Computed values

| Formula | Space group | Method | Result | observed |
|---|---|---|---|---|
| potassium chromate(VI) (K$_{2}$CrO$_{4}$) | Pnma | PBE | a-axis length 7.759 Å; unit-cell parameter b 6.019 Å; c-axis lattice parameter 10.578 Å | a = 5.92 Å (oP28, on the paper's own axes) |
| double perovskite lanthanum magnesium titanate | - | PBEsol | a-axis length 5.525 Å; unit-cell parameter b 5.575 Å; c-axis lattice parameter 9.569 Å; β 125.15 ° | a = 5.564 Å (powder XRD, on the paper's own axes) |
| strontium copper oxychloride (Sr$_{2}$CuO$_{2}$Cl$_{2}$) | I4/mmm | HSEsol | a-axis length 3.923 Å; c-axis lattice parameter 15.528 Å | a = 3.97 Å |
| zero-dimensional perovskite tetracesium lead hexabromide | R$\bar{3}$c | PBE0 | a-axis length 13.965 Å; c-axis lattice parameter 17.472 Å | a = 13.722, c = 17.299 Å (293 K, diffraction) |
| weissbergite (thallium antimony sulfide) | - | rVV10 | a-axis length 6.188 Å; unit-cell parameter b 6.677 Å; c-axis lattice parameter 11.957 Å; unit-cell parameter α 104.85 °; β 96.27 °; lattice angle γ 107.02 ° | a = 6.123, b = 6.293, c = 11.838 Å (on the paper's own axes) |
| chalcopyrite silver aluminum disulfide | - | RPBE | a-axis length 5.836 Å; c-axis lattice parameter 10.577 Å | a = 5.695, c = 10.26 Å |
| Zn2MoO4(SeO3) | P21 | LDA | a-axis length 5.077 Å; unit-cell parameter b 8.112 Å; c-axis lattice parameter 7.061 Å; β 98.81 ° | - |
| B2 RuSc | - | SCAN | a-axis length 3.186 Å | a = 3.203 Å (CsCl type) |
| orthorhombic ZnSiN2 | Pna21 | PBEsol | a-axis length 5.239 Å; unit-cell parameter b 6.237 Å; c-axis lattice parameter 5.026 Å | a = 5.246, b = 6.28, c = 5.022 Å (powder XRD, on the paper's own axes) |
| O$_{11}$Pr$_{2}$Te$_{4}$ | C2/c | revTPSS | a-axis length 12.692 Å; unit-cell parameter b 5.252 Å; c-axis lattice parameter 16.442 Å; β 105.75 ° | - |
| Cu$_{2}$RbS$_{4}$V | Ama2 | PBE | a-axis length 7.532 Å; unit-cell parameter b 18.718 Å; c-axis lattice parameter 5.432 Å | a = 7.382, b = 18.187, c = 5.413 Å (293 K, diffraction, on the paper's own axes) |
| cubic cesium silver indium chloride | - | BLYP | a-axis length 10.907 Å | a = 10.47 Å (cubic double perovskite (elpasolite), 300 K, powder XRD) |